Simulation summary

Task: estimate the rMS-RPBEl result for the neutral platinum vacancy (VPt) (8-fold site) in CaCu5-type Pt₅Sr (36-atom simulation cell).
Answer: D(E) averaged from about 0.4 eV below to about 0.4 eV above EF 0.717 states/eV per atom

Q: What does optB86b-vdW+U give for Cu substituting for Ge in ilmenite-type ZnGeO3 (R-3) (1 in 8)?
A: The total spin moment per cell is 1.001 μB and the largest atomic spin magnetic moment is 0.556 μB.

Q: What does PET-OMat-S (machine-learned potential) give for Mo substituting for Mn in V2CrMn (P4/mmm) (1 in 8)?
A: The substitution energy E_sub is 0.7 eV.

Task: estimate the hybrid DFT (HSE06) result for a (112̄0)-oriented surface of RbLiSnF₆ (rubidium lithium tin fluoride) (P312) (film thickness 8.1 Å).
Answer: VBM depth below vacuum 8.2 eV

Task: estimate the DFT (r2SCAN) result for Nb₂O₂F₃ (C2/c).
Answer: ΔHf -3.0 eV per atom

Q: What does DFT (r2SCAN) give for the KO₃Br(112̄0) surface (R3m) (film thickness 8.9 Å)?
A: The computed minimum vertical band gap is 4.652 eV.

Task: estimate the HISS result for a (100)-oriented surface of Cs₄RuO₄ (cesium ruthenium oxide) (I4/m) (film thickness 8.5 Å) (remark: not the ground state).
Answer: computed band-gap energy 2.2 eV

Q: What does WC give for palladium on the iridium site (PdIr) in intermetallic IrRhZnGa (F4̄3m) (25% Pd doping)?
A: The D(E) averaged from about 0.4 eV below to about 0.4 eV above EF is 0.223 states/eV per atom.

Q: What does DFT (r2SCAN) give for the intermetallic Ti₅Cr(100) surface (Cmmm) (film thickness 8.9 Å)?
A: The D(E) averaged from about 0.2 eV below to about 0.2 eV above EF is 1.327 states/eV per atom.

Task: estimate the DFT (PBEsol) result for intermetallic Fe₂Ir₂Rh₂Pt₃ (Cm) (remark: not the ground state).
Answer: avg. distance from Ir to its 12 NNs 2.686 Å and avg. distance from Rh to its 12 NNs 2.687 Å

Q: What does DFT (LDA) give for a neutral B vacancy (site 1 of 2) in InAlB2N4 (Pm) (32-atom cell, from the pure elements) (remark: doubtful: it includes the strain energy of another functional's geometry)?
A: The ΔEf is 7.0 eV.

Q: What does hybrid DFT (HSE06) give for ordered PbSnSTe₀.₇₅Se₀.₂₅ (Cm) (remark: doubtful: it includes the strain energy of another functional's geometry)?
A: The E_mix (ref. PbSnSSe and PbSnSTe, both R3̄m) is -3.755 meV/atom.

Task: estimate the DFT (r2SCAN) result for the intermetallic NbIrIn(101̄0) surface (P6̄2m) (film thickness 6.7 Å).
Answer: D(E) averaged from about 0.2 eV below to about 0.2 eV above EF 0.797 states/eV per atom

Q: What does DFT (PBEsol) give for a thin (001)-oriented layer of intermetallic Ag₈Zn₂Ga (thickness ≈ 12 Å, indices referred to the ordered cell, Li substituted for the outermost Ag)?
A: The electron work function is 3.3 eV.

Task: estimate the MACE-MPA-0 (machine-learned potential) result for intermetallic LaAuGa₂Al₄ (P4/mmm).
Answer: bulk modulus B0 89 GPa

Task: estimate the PET-MAD-S 1.6 (machine-learned potential) result for wakefieldite (yttrium orthovanadate).
Answer: mean atomic volume 13 A^3/atom
As measured, it has a volume of 13.28 Å³/atom (diffraction).